DFT results

YNiGa4 (Cmcm, #63), (0 1 0) surface, spin-unpolarized
functional: DFT-r2SCAN
surface energy σ: 1.15 J/m²

Zn8Ti7SnN16 (P1, #1)
functional: r2SCANh
enthalpy of formation: -0.97 eV atom⁻¹

RbPd4S2 (P4_2/mnm, #136)
functional: DFT-r2SCAN
G: 34 GPa
Young modulus: 89 GPa

defect chalcopyrite ZnGa2Se4, face: (1 0 2)
functional: a search for surface states (r2SCAN)
calculated total in-gap energy width of surface states: 0.59 eV
calculated extent of occupied surface states into the band gap: 0.59 eV
calculated energy depth to which empty surface states extend into the bandgap: 0.00 eV

LaTa(PO4)2(SO4) (Cc, #9)
functional: DFT-HSE06
magnetization M: 0.00 μ_B/atom

Sr16CrSi7O32 (P1, #1), (1 0 1) surface
functional: DFT-r2SCAN
surface energy σ: 0.97 J/m²

Lu4Hf3O12 (P-1, #2), site: Lu3
functional: an estimate of Ce³⁺'s light (PBEsol ΔSCF and a learned potential's force constants)
estimated Stokes shift for trivalent cerium: 0.24 eV
estimated spectral width of each of the two luminescence bands of trivalent cerium at 300 K: 208 meV

TeSO4 (Cc)
functional: DFT-HSE06
calculated Eg: 4.19 eV

AgZnGaS3 (Cm)
functional: DFT-HSE06
calculated minimum direct band gap: 1.98 eV

GeSi2Se6 (Ibam, #72)
functional: r2SCAN+rVV10
D_calc: 3.92 g/cm^3
E_compound − E_competing phases: 26 meV per atom
cohesive energy: 3.73 eV atom⁻¹

Ti2Be2Ga (P4/mbm, #127), (3 0 1) surface
functional: DFT-r2SCAN
surface energy σ: 2.38 J/m²

RbCuTe3 (P21/c)
functional: DFT-HSE06
calculated minimum direct band gap: 1.42 eV
calculated Eg^SOC: 1.24 eV

K2LiAlP2 (Ibam, #72)
functional: r2SCAN+rVV10
D_calc: 2.13 g/cm^3
E_compound − E_competing phases: -81 meV per atom
cohesive energy: 3.18 eV atom⁻¹

La3ZrIn12 (P4/mmm)
functional: DFT-r2SCAN
enthalpy of formation: -0.52 eV atom⁻¹

SrCu2Si2 (I4/mmm, #139)
functional: DFT-r2SCAN
V/N: 17.2 A^3/atom
measured: volume = 17.64 Å³/atom (diffraction)

CsZn4As3 (P4/mmm)
functional: DFT-r2SCAN
V/N: 23.3 A^3/atom
measured: volume = 23.08 Å³/atom (200 K, diffraction)